{"formula": "CS2", "sg": "Pa-3", "case": "+0.8% biaxial strain in the (001) plane", "xc": "r2SCAN+D3(BJ)", "average volume per atom [Å^3/atom]": 26}
{"formula": "AlGeLa", "sg": "#187", "xc": "GGA-PBEsol", "average volume per atom [Å^3/atom]": 23, "measured": "AlGeLa (I41md): volume 23.23 Å³/atom (diffraction)"}
{"formula": "MgNb2", "sg": "#139", "xc": "PET-OMAD-S (machine-learned potential)", "average volume per atom [Å^3/atom]": 19}
{"formula": "palmierite-type Ba3Nb2O8", "sg": "#166", "xc": "SG4", "average volume per atom [Å^3/atom]": 17, "measured": "volume 17.29 Å³/atom (diffraction)"}
{"formula": "Co5Ni2Pd", "sg": "#160", "xc": "r²SCAN", "average volume per atom [Å^3/atom]": 11}
{"formula": "CdPb3Se4", "sg": "#139", "xc": "HSE", "average volume per atom [Å^3/atom]": 28}
{"formula": "Na2NbS4V", "sg": "#187", "xc": "GGA-PBEsol", "average volume per atom [Å^3/atom]": 17}
{"formula": "YZnPSe", "sg": "R-3m", "xc": "r2SCAN+D3(BJ)", "average volume per atom [Å^3/atom]": 23}
{"formula": "Ag2CdGeSeTe3", "sg": "#40", "xc": "GGA-PBEsol", "average volume per atom [Å^3/atom]": 30}
{"formula": "N12P6SZn4", "sg": "#217", "case": "-1.5% uniaxial strain along [111]", "xc": "GGA-PBEsol", "average volume per atom [Å^3/atom]": 12}
{"formula": "In4SSeTe2", "sg": "#160", "case": "+2.25% biaxial strain in the (0001) plane", "xc": "LDA", "average volume per atom [Å^3/atom]": 31}
{"formula": "scheelite-type O4SrW", "xc": "PET-OMAD-S (machine-learned potential)", "average volume per atom [Å^3/atom]": 14}
{"formula": "As4B3Bi2Ga3", "sg": "#156", "xc": "GGA-PBEsol", "average volume per atom [Å^3/atom]": 20}
{"formula": "AgBr6Cs2Cu", "sg": "#139", "case": "+1% biaxial strain in the (001) plane", "xc": "vdW-DF-cx", "average volume per atom [Å^3/atom]": 30}
{"formula": "AsCu3S4", "sg": "#215", "xc": "GGA-PBEsol", "average volume per atom [Å^3/atom]": 18, "measured": "AsCu3S4 (Pmn21): volume 18.27 Å³/atom (diffraction)"}
{"formula": "Ge6SSe4Te", "sg": "Cm", "case": "at 4.5 GPa", "xc": "r²SCAN", "average volume per atom [Å^3/atom]": 22}
{"formula": "SnTi3", "sg": "#221", "xc": "HSE12s", "average volume per atom [Å^3/atom]": 18}
{"formula": "InAlO3", "sg": "R3c", "case": "-1.5% biaxial strain in the (0001) plane", "xc": "SCAN", "average volume per atom [Å^3/atom]": 10}
{"formula": "CdF6LiRb2", "sg": "#225", "case": "-0.5% biaxial strain in the (001) plane", "xc": "GGA-PBEsol", "average volume per atom [Å^3/atom]": 15}
{"formula": "NiPt", "sg": "#166", "case": "no spin", "xc": "LDA", "average volume per atom [Å^3/atom]": 13}
{"formula": "HfIr4TiZn2", "sg": "#119", "xc": "PET-OMat-S (machine-learned potential)", "average volume per atom [Å^3/atom]": 15}
{"formula": "GeInP", "sg": "#186", "xc": "r²SCAN", "remark": "doubtful", "average volume per atom [Å^3/atom]": 22}
{"formula": "AgPd5", "sg": "#12", "case": "-2% biaxial strain in the (001) plane", "xc": "r2SCAN+D3(BJ)-ATM", "average volume per atom [Å^3/atom]": 15}
{"formula": "beta-GaSe", "sg": "#194", "case": "+1% uniaxial strain along [11-20]", "xc": "HSE06+D3", "average volume per atom [Å^3/atom]": 25, "measured": "unstrained GaSe (P63/mmc): volume 24.24 Å³/atom (diffraction)"}
{"formula": "Mn2Hg3Se2Te3", "sg": "C2/m", "xc": "GGA-PBEsol", "average volume per atom [Å^3/atom]": 24}
{"formula": "Ba2O6SnTi", "sg": "#123", "case": "-0.75% uniaxial strain along [001]", "xc": "GGA-PBEsol", "average volume per atom [Å^3/atom]": 13}
{"formula": "FePSe", "sg": "#14", "case": "-0.75% uniaxial strain along [001]", "xc": "HSE", "average volume per atom [Å^3/atom]": 14}
{"formula": "Co2PdSn4", "sg": "#12", "case": "+0.8% biaxial strain in the (100) plane", "xc": "GGA-PBEsol", "average volume per atom [Å^3/atom]": 18}
{"formula": "ordered PtS1.6Se0.4", "sg": "#164", "case": "+3% uniaxial strain along [1-100]", "xc": "HSE06+D3", "average volume per atom [Å^3/atom]": 19}
{"formula": "Al5FeTi4", "sg": "#123", "xc": "r²SCAN", "average volume per atom [Å^3/atom]": 15}
{"formula": "AgLa5S8", "sg": "#82", "case": "+0.8% biaxial strain in the (100) plane", "xc": "r²SCAN", "average volume per atom [Å^3/atom]": 24}
{"formula": "Hf3Ta2WN6", "sg": "P3m1", "case": "-1.5% uniaxial strain along [11-20]", "xc": "GGA-PBEsol", "average volume per atom [Å^3/atom]": 11}